trigonal HgO [P3221], +3% biaxial strain in the (11-20) plane by rVV10 (remark: without LO-TO splitting) => maximum zone-center phonon frequency (no LO-TO splitting) 525 1/cm
orthorhombic GaIn4AsSb4 [Imm2], at 6 GPa by GGA-PBEsol (remark: without LO-TO splitting) => maximum zone-center phonon frequency (no LO-TO splitting) 234 1/cm
3C-AlN, at 3 GPa by GGA-PBEsol (remark: without LO-TO splitting) => maximum zone-center phonon frequency (no LO-TO splitting) 665 1/cm [observed: AlN (F-43m): highest zone-centre phonon 646 cm⁻¹ (film, infrared spectroscopic ellipsometry)]
orthorhombic MgCaTe2 [Cmcm] by GGA-PBEsol (remark: without LO-TO splitting) => maximum zone-center phonon frequency (no LO-TO splitting) 268 1/cm
orthorhombic Be4SO3 [Amm2], +2% biaxial strain in the (001) plane by r²SCAN (remark: without LO-TO splitting) => maximum zone-center phonon frequency (no LO-TO splitting) 894 1/cm
trigonal Al2Ga2AsSb3 [P3m1], -1% biaxial strain in the (11-20) plane by PET-MAD-S 1.6 (machine-learned potential) (remark: without LO-TO splitting) => maximum zone-center phonon frequency (no LO-TO splitting) 339 1/cm
orthorhombic Hg3Cd2S3Se2 [Imm2] by GGA-PBEsol (remark: without LO-TO splitting) => maximum zone-center phonon frequency (no LO-TO splitting) 264 1/cm
Cu2PS4 [I-42m], +1.2% biaxial strain in the (001) plane by SevenNet-l3i5 (machine-learned potential) (remark: without LO-TO splitting) => maximum zone-center phonon frequency (no LO-TO splitting) 469 1/cm
monoclinic Ni2Pd2V [C2/m] by PET-OMat-S (machine-learned potential) (remark: without LO-TO splitting) => maximum zone-center phonon frequency (no LO-TO splitting) 235 1/cm
trigonal GePb5C2 [P3m1] by GGA-PBEsol (remark: without LO-TO splitting) => maximum zone-center phonon frequency (no LO-TO splitting) 678 1/cm
HfMoS3Te [P3m1], +1.6% biaxial strain in the (0001) plane by rev-vdW-DF2 (remark: without LO-TO splitting) => maximum zone-center phonon frequency (no LO-TO splitting) 379 1/cm
rhombohedral GaIn3Se4 [R3m], +3% biaxial strain in the (0001) plane by PET-OMAD-S+D3(BJ) (machine-learned potential) (remark: without LO-TO splitting) => maximum zone-center phonon frequency (no LO-TO splitting) 248 1/cm
Sn2As2Te5 [P-3m1], +2% biaxial strain in the (0001) plane by r²SCAN+rVV10 (remark: without LO-TO splitting) => maximum zone-center phonon frequency (no LO-TO splitting) 172 1/cm
monoclinic ZnCd3S3Te [Pm], +1% biaxial strain in the (010) plane by MACE-MPA-0+D3(BJ) (machine-learned potential) (remark: without LO-TO splitting) => maximum zone-center phonon frequency (no LO-TO splitting) 280 1/cm
orthorhombic Co5AlTa2 [C222], +2.4% uniaxial strain along [100], other dimensions held by GGA-PBEsol (remark: without LO-TO splitting) => maximum zone-center phonon frequency (no LO-TO splitting) 375 1/cm
HfSnO4 [Cmmm] by r²SCAN (remark: without LO-TO splitting) => maximum zone-center phonon frequency (no LO-TO splitting) 785 1/cm
Ti2SiN [R-3m] by HSE (remark: without LO-TO splitting) => maximum zone-center phonon frequency (no LO-TO splitting) 628 1/cm
SiCl3 [R-3], at 4 GPa by PET-OMAD-S+D3(BJ) (machine-learned potential) (remark: without LO-TO splitting) => maximum zone-center phonon frequency (no LO-TO splitting) 644 1/cm
monoclinic ZnNiNa2O4 [P2/m], +2.4% uniaxial strain along [100] by HSE (remark: without LO-TO splitting) => maximum zone-center phonon frequency (no LO-TO splitting) 596 1/cm
rhombohedral SnWS2Se2 [R3m] by r²SCAN+rVV10 (remark: without LO-TO splitting) => maximum zone-center phonon frequency (no LO-TO splitting) 391 1/cm
orthorhombic SnHfGe2O8 [Cmmm] by r²SCAN (remark: without LO-TO splitting) => maximum zone-center phonon frequency (no LO-TO splitting) 824 1/cm
CsRbTe [P4/nmm], +1.5% biaxial strain in the (001) plane by GGA-PBEsol (remark: without LO-TO splitting) => maximum zone-center phonon frequency (no LO-TO splitting) 79 1/cm
TaZr2S6 [P-3m1], on the lattice of TaZr2Se6 by rVV10 (remark: without LO-TO splitting) => maximum zone-center phonon frequency (no LO-TO splitting) 322 1/cm
monoclinic AuI [C2/m] by optB88-vdW (remark: without LO-TO splitting) => maximum zone-center phonon frequency (no LO-TO splitting) 167 1/cm